First-principles data

RbZn4As3 in R-3m by HSE06 → calculated band-gap energy 0.64 eV [experiment: RbZn4As3 (P4/mmm): band gap 0.58 eV (polycrystal, Arrhenius fit of intrinsic resistivity above 595 K)]
BiBO3 in P21/c by HSE06 → optical dielectric constant 3.95, lowest zone-center optical phonon frequency 50 cm^-1, highest phonon frequency at Γ with the non-analytical term correction 1372 cm^-1
ZnAlSbSe in Pmm2 by HSE06 → calculated direct band gap 1.23 eV, density 4.64 g cm⁻³, ΔE vs. competing phases 27 meV atom⁻¹
LuTe in P-6m2 by r2SCAN → density 9.03 g cm⁻³, DOS at the Fermi level 0.377 per eV per atom
CdSnAsP in I2_12_12_1 by G₀W₀@r2SCAN (with r2SCAN's spin-orbit coupling added) → calculated minimum direct band gap (G0W0+SOC) 0.63 eV, calculated difference between the direct and fundamental band gaps (G0W0+SOC) 0.00 eV
CaSbS2I in C2/m by r2SCAN+rVV10 → density 4.14 g cm⁻³, cohesive energy per atom 3.72 eV atom⁻¹
LiBaTeF in P4/nmm by r2SCAN, of the electrons alone, at long wavelengths → optical birefringence 0.131, RI 2.085
Pd3Pb2S2 in I213 by r2SCAN → magnetization M 0.00 μB/atom
HgCl2 (mercuric chloride) in Pnma by r2SCAN+D4 → formation enthalpy -0.84 eV atom⁻¹ [experiment: formation enthalpy -224.3 kJ/mol (orthorhombic)]
BiMnSe2I in C2/m by r2SCAN+rVV10 → max. atomic moment 4.41 μ_B, Js 0.00 T, energy change from FM to the most stable non-FM ordering -25 meV per magnetic atom
ThBiPo in P4/nmm by r2SCAN+rVV10 → formation enthalpy -0.74 eV atom⁻¹
2H-cuprous ferrite in P6_3/mmc by r2SCAN+U → magnetization M 0.00 μB/atom [experiment: CuFeO2 (delafossite, rhombohedral, R-3m): saturation moment per atom 1.25 μB (powder, in a saturating field, 8 K, pulsed-field magnetization)]
BaZnGe in P6_3/mmc by r2SCAN+rVV10 → average volume per atom 27.2 Å^3/atom [experiment: volume 27.68 Å³/atom (diffraction)]
delafossite AgTaN2 by HSE06+D3 → formation enthalpy -0.50 eV atom⁻¹
RbZnP in P4/nmm by DD-r2SCANH with spin-orbit coupling → DD-r²SCANH direct–fundamental gap difference Eg,dir − Eg 0.05 eV
Zr2MoTc3 in P6_3/mmc by r2SCAN → magnetization M 0.00 μB/atom